{"compound": "Sc₂GeO₅", "space_group": "No. 15", "system": "[010] axis strained uniaxially by -1%", "method": "PET-OMat-S (machine-learned potential)", "atomic volume [Å^3/atom]": 13.0, "measured": "unstrained Sc2GeO5 (C2/c): volume = 12.69 Å³/atom (diffraction)"}
{"compound": "K₃SeO₄F", "space_group": "No. 140", "method": "r²SCAN", "atomic volume [Å^3/atom]": 16.8}
{"compound": "V₈Cr", "space_group": "No. 139", "method": "HSE", "atomic volume [Å^3/atom]": 12.8}
{"compound": "La2NiP", "space_group": "Pnma", "method": "SevenNet-0 (machine-learned potential)", "atomic volume [Å^3/atom]": 23.9}
{"compound": "MgZnO2", "space_group": "P3m1", "method": "MACE-MPA-0 (machine-learned potential)", "atomic volume [Å^3/atom]": 12.3}
{"compound": "SrNbNO₂", "space_group": "No. 46", "system": "at a pressure of 5 GPa", "method": "HSE", "atomic volume [Å^3/atom]": 12.9}
{"compound": "CsRbPdC₂", "space_group": "No. 156", "method": "HISS+SOC", "atomic volume [Å^3/atom]": 28.0}
{"compound": "VCo₄Ga₃", "space_group": "No. 63", "system": "at a pressure of 5 GPa", "method": "SevenNet-0 (machine-learned potential)", "atomic volume [Å^3/atom]": 11.7}
{"compound": "Ti₄TaC₅", "space_group": "No. 87", "system": "at a pressure of 15 GPa", "method": "HSE", "atomic volume [Å^3/atom]": 9.7}
{"compound": "BaRu₂Ge₂", "space_group": "No. 70", "system": "at a pressure of 6 GPa", "method": "r²SCAN", "atomic volume [Å^3/atom]": 20.5}
{"compound": "Pd₂Fe₃Ni₂", "space_group": "No. 160", "method": "SevenNet-0 (machine-learned potential)", "atomic volume [Å^3/atom]": 12.7}
{"compound": "MoPtSe₃Te", "space_group": "No. 8", "method": "rev-vdW-DF2", "atomic volume [Å^3/atom]": 22.2}
{"compound": "MgVF₆", "space_group": "No. 12", "system": "-2% equibiaxial strain in (100)", "method": "MACE-MPA-0+D3(BJ) (machine-learned potential)", "atomic volume [Å^3/atom]": 13.9}
{"compound": "Mg2Cu2PAs", "space_group": "P-6m2", "method": "GGA-PBEsol", "atomic volume [Å^3/atom]": 16.1}
{"compound": "Y₂Cu₄As₅", "space_group": "No. 139", "system": "[110] axis strained uniaxially by +1.6%", "method": "GGA-PBEsol", "atomic volume [Å^3/atom]": 17.3}
{"compound": "Au8Zn2Ga", "space_group": "C2/m", "method": "PET-MAD-S 1.6 (machine-learned potential)", "atomic volume [Å^3/atom]": 17.1}